Computed values

According to r2SCAN meta-GGA, Sc5InN6 (space group P2/m) has a lowest zone-center optical phonon frequency (negative if imaginary) of 128.4 1/cm.
According to AM05, tellurium-I has a volume of 33 A^3/atom. Experimentally, it has a volume of 33.77 Å³/atom (diffraction).
At the r²SCAN+rVV10 level, PZO (PbZrO3) (space group P4mm) (-1% biaxial strain in the (001) plane) shows a calculated bandgap energy of 2.5 eV.
At the DFT (PBEsol) level, ordered Ge1.5Si1.5P4 (space group C2) shows an average nearest-neighbor distance at the 3-coordinate P site of 2.310 Å.
According to HSE06@PBE, sodium tetrathiostannate (Na4SnS4) (space group P-421c) (+2% uniaxial strain along [110], other dimensions held) has a calculated bandgap energy of 3.0 eV. As measured, unstrained Na4SnS4 (tetragonal, second modification) has a band gap of 3.25 eV.
According to r2SCAN meta-GGA, ordered Si0.25Ge0.75O2 (space group C2) (+2% uniaxial strain along [100]) has a volume of 15 A^3/atom.
According to rSCAN, chlorargyrite (silver(I) chloride) has a volume of 21 A^3/atom. Measurements on AgCl (Fm-3m) find a volume of 21.33 Å³/atom (diffraction).
At the DFT (PBE) level, Ga3SbAs2 (space group P3m1) shows a volume of 26 A^3/atom.
According to PET-OMAD-S (machine-learned potential), PdCd3 (space group Pm-3m) (+1.5% uniaxial strain along [001]) (remark: without LO-TO splitting) has a top zone-centre optical mode of 171 1/cm.
At the DFT (PBEsol) level, CaCuP (space group P63/mmc) (+3% uniaxial strain along [0001], other dimensions held) shows a lowest zone-center optical phonon frequency (negative if imaginary) of 93.79 1/cm.
At the DFT-LDA level, MoSi3C4 (space group P3m1) (remark: doubtful: it includes the strain energy of another functional's geometry) shows a formation enthalpy of 0.0 eV atom⁻¹.
According to GW (G0W0 from PBE), hexagonal delafossite copper scandium oxide (-1% biaxial strain in the (0001) plane) has a calculated bandgap energy of 3.5 eV. Experiment gives unstrained CuScO2 (phase not stated) an optical gap of 3.3 eV.
According to PET-OMat-S+D3(BJ) (machine-learned potential), YSc2N3 (space group C2/m) (+3% biaxial strain in the (100) plane) has a volume of 13 A^3/atom.
At the DFT (PBE) level, RbAuC2N2 (space group R-3) (-0.8% biaxial strain in the (0001) plane) shows an out-of-plane strain ε_⊥ for the (0001) orientation of 0.583 %.
At the PET-OMAD-S (machine-learned potential) level, Cd2Zn2Se3Te (space group Pm) (remark: without LO-TO splitting) shows a top zone-centre optical mode of 207 1/cm.
According to SevenNet-l3i5 (machine-learned potential), ordered Si0.5Ge2.5N4 (space group Pm) (+1.5% biaxial strain in the (001) plane) has a volume of 13 A^3/atom.
At the SCAN level, NbTi (space group Pm-3m) shows a volume of 17 A^3/atom.
According to DFT (PBEsol), Cs2HgInF6 (space group Fm-3m) (at 3 GPa) has an electronic density of states at the Fermi level N(E_F) of 0.224 states/eV per atom.
At the DFT (PBEsol) level, Pd2RuNiGe2 (space group P-6m2) shows a volume of 14 A^3/atom.
According to DFT-LDA, SrMg4Ti (space group P-6m2) has a spin polarization around the Fermi energy of -5.64 %.
At the vdW-DF-cx level, Mg5Zn3SSe7 (space group R3m) shows a directionally averaged hole effective mass (harmonic mean) of 0.443 m_e.
At the PBE+D3(BJ) level, BiSbS4 (space group P-6m2) shows a density ρ of 5.623 g/cm3, an average nearest-neighbour interatomic distance of 2.753 Å, a unit-cell parameter a of 3.751 Å, a c-axis length of 11.12 Å and an average nearest-neighbor distance at the 6-coordinate Sb site of 2.726 Å.
According to DFT (PBE), a 2D sheet of HfTaTe4 (+1% biaxial strain in its plane) has a workfunction of 4.5 eV.
At the optB88-vdW level, TiHf2NbS8 (space group Cmm2) shows an average DOS within approximately ±0.4 eV of the Fermi level of 0.445 states/eV per atom.
At the EAM (force field) level, FeCo5Pt6 (space group Cmmm) (-1.5% biaxial strain in the (001) plane) shows an E(ε) − E(0) of 5.479 meV per atom and an average in-plane stress (tensile positive) of -4.502 GPa.
At the DFT (PBEsol) level, NaLiSe (space group P4/nmm) shows a formation enthalpy of -1.1 eV atom⁻¹.
At the DFT-LDA level, tetragonal perovskite potassium niobium oxide (-2.25% uniaxial strain along [110], other dimensions held) (remark: doubtful) shows an electron effective mass m* of 0.39 m_e.
According to PET-OMat-S (machine-learned potential), MgScAgTl (space group F-43m) (remark: without LO-TO splitting) has a top zone-centre optical mode of 195 1/cm.
According to DFT (PBEsol), manganese(II) selenide (MnSe) (space group P63/mmc) (+1% biaxial strain in the (10-10) plane) has a highest spin moment of any atom of 3.879 μ_B, an E(ε) − E(0) of 1.207 meV per atom and an average in-plane stress (tensile positive) of 1.186 GPa.
According to PET-OMat-S (machine-learned potential), Fe2Ag3Cu2Ga (space group Pmmm) has a G_H of 32.98 GPa and a Young's modulus (Voigt–Reuss–Hill average) of 89.69 GPa.
According to SevenNet-0 (machine-learned potential), cubic perovskite caesium cadmium bromide has a volume of 35 A^3/atom. In the lab, it shows a volume of 30.28 Å³/atom (diffraction).
At the MACE-MPA-0 (machine-learned potential) level, 3R-LaCuO2 (-0.75% biaxial strain in the (0001) plane) shows an E(ε) − E(0) of 1.114 meV per atom and an average in-plane stress (tensile positive) of -1.279 GPa.